Calculated properties

orthorhombic B4PAs2Sb (space group Pmm2) by PET-OMAD-S (machine-learned potential) -> bulk modulus 133 GPa
orthorhombic AgPtCuAl (space group Pmmm) by PBEsol -> theoretical band gap 0.0 eV
monoclinic AuPS2 (space group Pm) by SevenNet-l3i5+D3(BJ) (machine-learned potential) (remark: doubtful: it relaxed to a cell whose proportions differ from the given one's by over 8%) -> formation energy -0.2 eV/atom
monoclinic MgCd2ZnSe4 (space group Pm), P = 1 GPa by PBEsol (remark: doubtful) -> static dielectric constant 9
η-Ti3N2, P = 4.5 GPa by r2SCAN -> density of states within about 0.2 eV of the Fermi level 0.395 states/eV per atom
Hf3ZrGe4Sb4 (space group I4mm), at 2 GPa by r2SCAN -> volume 20 Å³/atom
monoclinic Rb2CuAgZn2Se4 (space group C2/m), uniaxial strain ∥ [100]: -2.4% by HSE06 -> theoretical band gap 2.7 eV
MgZrN2 (space group R-3m), -2% biaxial strain in the (0001) plane by r2SCAN -> strain normal to the (0001) plane 0.750 %
monoclinic Ga2Al2Te3S3 (space group Cm) by HSE06 -> theoretical band gap 1.7 eV
tetragonal NbCr7 (space group I4/mmm) by HSE03 -> volume 12 Å³/atom
tetragonal Pt5Au (space group P4/mmm) by PET-OMat-S (machine-learned potential) -> formation energy 0.0 eV/atom
4H-zinc sulfide (space group P63mc), uniaxial strain ∥ [0001]: -1% by r2SCAN -> volume 19 Å³/atom [expt.: unstrained ZnS (4-layer polytype, P63mc): volume 19.81 Å³/atom (diffraction)]
monoclinic ordered AlP0.4Sb0.6 (space group C2) by PBEsol -> bulk modulus 65 GPa
tetragonal Ta2Ru (space group P4/mmm) by GAM -> formation energy -0.3 eV/atom
Cd2TaAlB8 (space group P6/mmm), on the lattice of Mg2TaAlB8 by r2SCAN+SOC -> density of states within about 0.4 eV of the Fermi level 0.151 states/eV per atom
LaPdIn3 (space group I4mm) by MACE-MPA-0 (machine-learned potential) -> elastic constant C44 23.85 GPa, Poisson's ratio (Hill average) 0.378, longitudinal speed of sound in a polycrystal 3.317 km/s, transverse speed of sound in a polycrystal 1.468 km/s, elastic Debye temperature 167.9 K
orthorhombic TiMo2Al9 (space group Fmmm) by HSE06 -> lowest optical phonon at the zone centre (negative if imaginary) 121.6 cm⁻¹
Ga3Al2N2As3 (space group R3m) by r2SCAN -> lowest optical phonon at the zone centre (negative if imaginary) 49.52 cm⁻¹
trigonal BaSr2HfSn2O9 (space group P3m1) by evGW0@r2SCAN -> theoretical band gap 5.2 eV
chalcopyrite lithium indium telluride, ε_biax = +1.6% in the (110) plane by r2SCAN+D3(BJ) -> volume 33 Å³/atom
monoclinic Ca6S5 (space group C2/m) by SCAN0 -> theoretical band gap 1.8 eV
orthorhombic CaAuLi (space group Imm2), P = 4.5 GPa by r2SCAN (remark: without LO-TO splitting) -> highest zone-center phonon 405 cm-1
cubic Au3Cu (space group Pm-3m), under biaxial strain of +2% in the (110) plane, other dimensions fixed by LDA -> theoretical band gap 0.0 eV [expt.: unstrained Au3Cu (ordered L1_2, Pm-3m): band gap 0 eV (metallic, no gap)]
CsCl-type ruthenium monosilicide (space group Pm-3m), +2.25% shear, axes [110] and [001] by SCAN -> density of states within about 0.2 eV of the Fermi level 0.095 states/eV per atom, energy relative to the unstrained cell 2.577 meV/atom, shear stress 2.456 GPa
monoclinic Ni9CuAg2 (space group C2/m) by r2SCAN -> volume 12 Å³/atom
rhombohedral AgGaTe2 (silver gallium telluride) (space group R3m) by PBEsol -> lowest optical phonon at the zone centre (negative if imaginary) 30.35 cm⁻¹
tetragonal NbAl3 (niobium trialuminide) (space group P4/mmm) by HSE06 -> volume 17 Å³/atom
monoclinic Cu2Ga2Se3S (space group C2), P = 4 GPa by GW (G0W0 from HSE06) -> theoretical band gap 1.8 eV [expt.: CuGaS0.5Se1.5 (alloy, I-42d) at ambient pressure: optical gap 1.67 eV (absorption)]
orthorhombic ordered Sc0.25Al0.75N (space group Amm2) by DD-PBE0 -> theoretical smallest direct gap 4.603 eV
Hf4C3N (space group Pm-3m) by HISS -> volume 12 Å³/atom
SrCuSn (space group P63/mmc) by HSE06 -> density of states within about 0.2 eV of the Fermi level 0.545 states/eV per atom, elastic constant C11 61.61 GPa, elastic constant C12 71.13 GPa, elastic constant C13 23.82 GPa, elastic constant C33 56.27 GPa, elastic constant C44 24.36 GPa
rhombohedral SiBr3 (hexabromodisilane) (space group R-3), P = 2 GPa by r2SCAN -> theoretical band gap 4.4 eV